GeSSe, sheet, -1.5% biaxial strain in its plane / LDA (VWN) / computed energy gap 0.00 eV
LaFeTe3 [Pm-3m, cubic] / AM05 / computed energy gap 0.00 eV
HfTiN2 [P4/mmm], +1% biaxial strain in the (100) plane / WC / computed energy gap 0.00 eV
Ni3Au3Sn2 [Pm, monoclinic] / WC / computed energy gap 0.00 eV
ordered ZnS0.5Se0.5 [Pmn2_1, orthorhombic], +1.6% biaxial strain in the (010) plane / HSE06@PBE / computed energy gap 2.57 eV
HfSnS4 [P3m1], +1.5% shear strain between [1-100] and [11-20] / GW (G0W0 from PBE) / computed energy gap 1.96 eV
2H-WTe2 [P6_3/mmc, hexagonal] / HSE06 hybrid DFT / computed energy gap 1.24 eV [measured: WTe2 (Pmn21): band gap = 0.07 eV (nanostructure, 1 layer, micro-focus laser ARPES at 30-40 K)]
TiSiC2 [Pm] / HSEsol / computed energy gap 1.97 eV
zincblende HfC / AM05 / computed energy gap 0.19 eV
Ge2SiN4 [I-42d, tetragonal], -1.5% biaxial strain in the (100) plane / GGA-PBEsol / computed energy gap 2.65 eV
SrZrO3 [Imma, orthorhombic] / GGA-PBE / computed energy gap 3.46 eV
Na2CO3 [C2/m], +1% biaxial strain in the (010) plane / HSE06@PBE / computed energy gap 5.58 eV